{"compound": "Pb2ZrTiO6 (lead zirconate titanate 50/50)", "space_group": "P4mm", "system": "uniaxial [100] strain of +2%, laterally clamped", "method": "DFT (PBEsol)", "calculated band gap [eV]": 1.79}
{"compound": "GeMg2O6Si", "space_group": "Cm", "method": "HSE06@PBE", "calculated band gap [eV]": 4.96}
{"compound": "Cl4PbSn", "system": "two-dimensional (2D) nanosheet, uniaxial ε = +2% along the shortest lattice translation", "method": "DFT (PBE)", "calculated band gap [eV]": 2.44}
{"compound": "N2SnTi", "space_group": "Ima2", "method": "DFT (PBEsol)", "calculated band gap [eV]": 0.98}
{"compound": "alpha-quartz GeO2", "space_group": "P3221", "experiment": "band gap = 6.6 eV (hexagonal, quartz type)", "method": "HSE06@PBE", "calculated band gap [eV]": 5.29}
{"compound": "AlC6Ta8Ti", "space_group": "P-6m2", "method": "DFT (r2SCAN)", "calculated band gap [eV]": 0.00}
{"compound": "zinc-blende GaSb", "space_group": "F-43m", "experiment": "band gap = 0.81 eV (zincblende, 4 K)", "method": "HSE06@PBE", "calculated band gap [eV]": 0.96}
{"compound": "Ge2Hg3MgSe8", "space_group": "C2", "system": "biaxial ε∥ = -0.8%, (001) plane", "method": "hybrid DFT (HSE06)", "calculated band gap [eV]": 1.35}
{"compound": "CaGa4O7", "space_group": "C2/c", "method": "r²SCAN+SOC", "calculated band gap [eV]": 3.07}
{"compound": "LiO2Sb", "space_group": "C2/c", "method": "r²SCAN+rVV10", "calculated band gap [eV]": 2.20}
{"compound": "tetragonal perovskite strontium hafnium oxide", "system": "biaxial ε∥ = -2.4%, (001) plane", "experiment": "unstrained SrHfO3 (cubic perovskite, Pm-3m): band gap = 6.1 eV", "method": "HSE06@PBE", "calculated band gap [eV]": 5.93}
{"compound": "Li2TiSiO5", "space_group": "P4/nmm", "system": "-0.75% biaxial strain in the (001) plane", "method": "HSEsol", "calculated band gap [eV]": 5.19}
{"compound": "ordered GaTe0.5Se0.5", "system": "two-dimensional (2D) nanosheet, uniaxial ε = +1.5% along the shortest lattice translation", "method": "hybrid DFT (HSE06)", "calculated band gap [eV]": 1.90}
{"compound": "ordered Sn0.5Ge0.5O2", "space_group": "Cmmm", "system": "ε_[100] = +0.8%, uniaxial", "method": "DFT (LDA)", "calculated band gap [eV]": 0.47}
{"compound": "O13Pb4Sb2Zr2", "space_group": "Imm2", "system": "uniaxial [100] strain of -3.6%, laterally clamped", "method": "PBE0@PBE", "calculated band gap [eV]": 3.17}
{"compound": "Pt3Sb2Zn3", "space_group": "Pmm2", "system": "at 4 gigapascals", "method": "optB88-vdW", "calculated band gap [eV]": 0.00}
{"compound": "ordered Ge1.5Sn1.5N4", "space_group": "R3", "method": "PBE0@PBE", "calculated band gap [eV]": 2.08}
{"compound": "HfN3NbZr", "space_group": "P3m1", "system": "biaxial ε∥ = +1.5%, (0001) plane", "method": "DFT (PBE)", "calculated band gap [eV]": 0.00}
{"compound": "EuGe2Pd2", "space_group": "P4/nmm", "system": "biaxial ε∥ = +1.5%, (110) plane", "method": "DFT (PBE)", "calculated band gap [eV]": 0.00}
{"compound": "MnP-type NiSi", "space_group": "Pnma", "system": "+3% shear strain between [010] and [100]", "experiment": "unstrained NiSi (Pnma): band gap = 0 eV (metallic, no gap)", "method": "optB88-vdW", "calculated band gap [eV]": 0.00}
{"compound": "ordered W0.5Mo0.5O3", "space_group": "Pmm2", "method": "vdW-DF2", "remark": "doubtful: the gap is so narrow that the bands may be crossed or inverted", "calculated band gap [eV]": 0.08}
{"compound": "MoO5Pb", "space_group": "Amm2", "system": "in the SnMoO5 lattice", "method": "DFT (LDA)", "calculated band gap [eV]": 0.00}
{"compound": "Bi2GeS2Te2", "system": "two-dimensional (2D) nanosheet, uniaxial strain εyy = +3.2%, y in-plane and ⊥ shortest lattice vector", "method": "WC", "calculated band gap [eV]": 0.65}
{"compound": "NdAlGe", "space_group": "I41md", "method": "LAK", "calculated band gap [eV]": 0.00}
{"compound": "Ba2YInSe5", "space_group": "Cmc21", "system": "+1.5% biaxial strain in the (001) plane", "experiment": "unstrained Ba2YInSe5 (Cmc21): band gap = 2.31 eV (powder, diffuse reflectance)", "method": "DFT (PBEsol)", "calculated band gap [eV]": 1.03}
{"compound": "CuPt-ordered In0.5Al0.5P", "experiment": "In0.5Al0.5P (alloy, F-43m): smallest direct gap = 2.69 eV (film, 5 K)", "method": "hybrid DFT (HSE06)", "calculated band gap [eV]": 2.07}
{"compound": "ordered W0.5Mo0.5S2", "system": "two-dimensional (2D) nanosheet, uniaxial strain εyy = +1%, y in-plane and ⊥ shortest lattice vector", "method": "vdW-DF-cx", "calculated band gap [eV]": 1.59}
{"compound": "RuNbO4", "space_group": "Cmmm", "system": "+1.6% uniaxial strain along [100]", "method": "AM05", "calculated band gap [eV]": 0.00}
{"compound": "GdNiRuSi2", "space_group": "I-4m2", "system": "ε_[001] = +0.75%, uniaxial", "method": "DFT (r2SCAN)", "calculated band gap [eV]": 0.00}
{"compound": "Al5P4As", "space_group": "Imm2", "system": "-1% uniaxial strain along [100]", "method": "WC", "calculated band gap [eV]": 1.20}
{"compound": "C2MoSi", "space_group": "P-4m2", "method": "WC", "calculated band gap [eV]": 0.00}
{"compound": "Mo2SSe2Te", "space_group": "P3m1", "method": "GW (G0W0@PBE)", "calculated band gap [eV]": 0.86}